Calculated properties

PBE predicts that GdScTe₂ (space group R3̄m, No. 166) (uniaxial strain ε = -1.6% along [11̄00]) has a mean Fermi velocity of 3.023 10⁵ m/s and a largest spin moment on one atom of 6.848 μB.

PBE gives Ge₂SiC (space group P3m1, No. 156) ((0001)-plane biaxial strain: -1.5%) a mean Fermi velocity of 4.633 10⁵ m/s, an energy relative to the unstrained cell of 4.863 meV/atom and a mean in-plane stress, positive in tension of -2.886 GPa.

WC predicts that Y₂RhZn (space group P4/mmm, No. 123) (+3% biaxial strain parallel to (001), zero out-of-plane strain) (remark: doubtful) has a mean Fermi velocity of 4.487 10⁵ m/s.

PBEsol gives InGaNSb (space group R3m, No. 160) ((0001)-plane biaxial strain: -1%) (remark: doubtful) a mean Fermi velocity of 4.307 10⁵ m/s and an energy relative to the unstrained cell of 2.312 meV/atom.

optB88-vdW gives InGaNAs (space group R3m, No. 160) (remark: doubtful) a mean Fermi velocity of 3.650 10⁵ m/s.

PBEsol gives YbSi (space group Cmcm, No. 63) ([100] axis strained by +1.6%, remaining dimensions unchanged) (remark: doubtful) a mean Fermi velocity of 3.668 10⁵ m/s.

PBE predicts that MgEu (space group Pm3̄m, No. 221) (uniaxial strain ε = -2% along [001]) has a mean Fermi velocity of 2.265 10⁵ m/s, a largest spin moment on one atom of 6.607 μB, an energy relative to the unstrained cell of 1.080 meV/atom and a uniaxial stress, positive in tension of -0.418 GPa.

PBE predicts that rock-salt TbN (uniaxial strain ε = +0.8% along [111]) has a mean Fermi velocity of 0.855 10⁵ m/s, a largest spin moment on one atom of 5.876 μB, an energy relative to the unstrained cell of 0.674 meV/atom and a uniaxial stress, positive in tension of 2.075 GPa. When unstrained TbN (Fm-3m) is measured, the ordered moment is 7 μB (powder, for Tb, neutron diffraction).

PBEsol predicts that Ag₃Ni (space group Pm3̄m, No. 221) has a mean Fermi velocity of 4.938 10⁵ m/s, a shear modulus (Hill average) of 37.75 GPa, a Young's modulus (Hill average) of 103.7 GPa, an elastic constant C11 of 161.5 GPa, an elastic constant C12 of 124.2 GPa and an elastic constant C44 of 60.32 GPa.

r2SCAN predicts that Cu₃Ni (space group I4/mmm, No. 139) (uniaxial strain ε = -1% along [100]) has a mean Fermi velocity of 5.885 10⁵ m/s, an energy relative to the unstrained cell of 0.351 meV/atom and a uniaxial stress, positive in tension of -0.919 GPa.

PBEsol predicts that PtHg₂ (space group P4/mmm, No. 123) (uniaxial strain ε = -3% along [110]) (remark: doubtful) has a mean Fermi velocity of 9.235 10⁵ m/s.

PBE+D3(BJ) predicts that VSe₂ (space group P3̄m1, No. 164) (remark: doubtful) has a mean Fermi velocity of 3.379 10⁵ m/s.

PBE predicts that PdCoO₂ delafossite (uniaxial strain ε = -1.5% along [11̄00]) has a mean Fermi velocity of 4.520 10⁵ m/s, an energy relative to the unstrained cell of 1.841 meV/atom and a uniaxial stress, positive in tension of -3.728 GPa.

PBEsol gives CsCl-type CoAl (remark: doubtful) a mean Fermi velocity of 2.956 10⁵ m/s.

PBEsol predicts that CuGaOSe (space group P3m1, No. 156) (remark: doubtful) has a mean Fermi velocity of 3.290 10⁵ m/s.

PBEsol gives CrFeCoCd (space group F4̄3m, No. 216) a mean Fermi velocity of 1.250 10⁵ m/s and a largest spin moment on one atom of 2.649 μB.

PBEsol gives delta2-MoN (remark: doubtful) a mean Fermi velocity of 3.680 10⁵ m/s.

r2SCAN+D4 gives NaSb (space group P6₃/mmc, No. 194) (initially wurtzite) (remark: doubtful) a mean Fermi velocity of 3.468 10⁵ m/s.

PBEsol gives Nb₂CN (space group P3m1, No. 156) ((0001)-plane biaxial strain: -1.5%) (remark: doubtful) a mean Fermi velocity of 3.462 10⁵ m/s and an energy relative to the unstrained cell of 1.674 meV/atom.

LDA gives alpha′-Ag3In (space group Pm-3m) (remark: doubtful) a mean Fermi velocity of 12.41 10⁵ m/s.

WC gives CdS (space group P6̄m2, No. 187) a mean Fermi velocity of 3.814 10⁵ m/s.

LDA predicts that CdNiO₂ (space group P3m1, No. 156) has a mean Fermi velocity of 1.748 10⁵ m/s, a spin polarisation near the Fermi level of -70.81 % and a largest spin moment on one atom of 1.389 μB.

PBE gives CaCuOS (space group Pmmm, No. 47) (pressure: 4.5 GPa) a mean Fermi velocity of 6.007 10⁵ m/s.

r2SCAN gives ZrMoN₂ (space group P6̄m2, No. 187) ((101̄0)-plane biaxial strain: -1%) (remark: doubtful) a mean Fermi velocity of 2.568 10⁵ m/s.